Experimentally, SiP (Cmc21) has a = 3.526, b = 20.563, c = 13.666 Å (single crystal, 293 K, single-crystal X-ray diffraction, on the paper's own axes). With vdW-DF2, we obtain for orthorhombic SiP a lattice parameter along the a axis of 3.610 angstrom, a unit-cell edge length b of 21.134 angstrom and a c-axis length of 14.314 angstrom.